DFT results

Ag7Cu (R-3m) by MEAM (force field) => average volume per atom 16.3 Å³/atom
In7GaAs5Sb3 (R3m) by PET-MAD-S 1.6 (machine-learned potential) => average volume per atom 30.0 Å³/atom
Li3AsSe4 (P-43m) by BEEF-vdW => average volume per atom 24.6 Å³/atom
C3H6N8 (P-1) by r2SCAN+D3(BJ)-ATM => average volume per atom 8.4 Å³/atom [lab value: volume = 8.57 Å³/atom (150 K, diffraction)]
Mg3Cd2ZnS6 (P-4m2) by BEEF-vdW => average volume per atom 23.8 Å³/atom
Sm2CrMoO8 (I-4m2), +3% [001] uniaxial strain by MACE-MPA-0 (machine-learned potential) => average volume per atom 15.5 Å³/atom
Y2Zr2O7 (Fd-3m), +1.2% uniaxial strain along [001] by r2SCAN => average volume per atom 13.2 Å³/atom
CH3N3O2S (P-1), +2% [001] uniaxial strain by r2SCAN+D3(BJ) => average volume per atom 11.1 Å³/atom [lab value: unstrained CH3N3O2S (P-1): volume = 11.45 Å³/atom (120 K, diffraction)]
anti-CdCl2-type cesium oxide, (0001) in-plane biaxial strain of +3% by PET-OMat-S (machine-learned potential) => average volume per atom 38.3 Å³/atom [lab value: unstrained Cs2O (R-3m): volume = 33.10 Å³/atom (diffraction)]
Fe5Pt4Ni4 (I4/m) by MACE-MPA-0 (machine-learned potential) => average volume per atom 13.0 Å³/atom
Sr2GeF8 (C2/m) by PBEsol => average volume per atom 14.8 Å³/atom
La4NiPdN4 (Cmmm) by PBEsol => average volume per atom 16.9 Å³/atom
BeSe (P-3m1) by rev-vdW-DF2 => average volume per atom 18.4 Å³/atom
ZrNbCoSi2 (I-4m2) by mBEEF => average volume per atom 15.7 Å³/atom
BaOsF6 (R-3m), at 10 GPa by HSE06 => average volume per atom 13.2 Å³/atom
face-centered cubic gold by MACE-MPA-0 (machine-learned potential) => average volume per atom 18.1 Å³/atom [lab value: volume = 16.88 Å³/atom (293 K, diffraction)]
MgScIr4 (F-43m) by HSE06 => average volume per atom 16.3 Å³/atom
Na2Hg2CaBi2 (R-3m), (0001) in-plane biaxial strain of +1% by HSE06 => average volume per atom 30.7 Å³/atom
cubic NiP2 (Pa-3) by SCAN => average volume per atom 13.2 Å³/atom [lab value: NiP2 (C2/c): volume = 14.59 Å³/atom (diffraction)]
Rb3RhH6 (Fm-3m), under 6 GPa pressure by r2SCAN => average volume per atom 14.0 Å³/atom
Ge4SSe2Te (R3m) by HSE06 => average volume per atom 23.7 Å³/atom
NaSrCoH6 (F-43m) by PBEsol => average volume per atom 10.3 Å³/atom
Pb5S2SeTe2 (I4mm), at 6 GPa by PBEsol => average volume per atom 26.8 Å³/atom
NaSrLaBr6 (P3) by HSE06 => average volume per atom 29.5 Å³/atom
Cd2WMoN4 (P-6m2) by PET-OMat-S (machine-learned potential) => average volume per atom 11.5 Å³/atom
Ac2SeH4 (R-3m) by HSE06 => average volume per atom 17.2 Å³/atom
C7F5N (Pc) by PET-MAD-S 1.6+D3(BJ) (machine-learned potential) => average volume per atom 13.0 Å³/atom [lab value: C7F5N (Cmce): volume = 12.83 Å³/atom (diffraction)]
Mg2SnTe4 (I-42m) by r2SCAN => average volume per atom 36.6 Å³/atom
Cs2PtTeO6 (P-3m1) by r2SCAN-L => average volume per atom 19.4 Å³/atom
CoWP2 (P63/mmc) by HSE06 => average volume per atom 12.9 Å³/atom
CsVCl6 (R-3m) by PBEsol => average volume per atom 28.8 Å³/atom
LaHfSbO6 (P312), +1% biaxial strain in the (11-20) plane by r2SCAN => average volume per atom 14.5 Å³/atom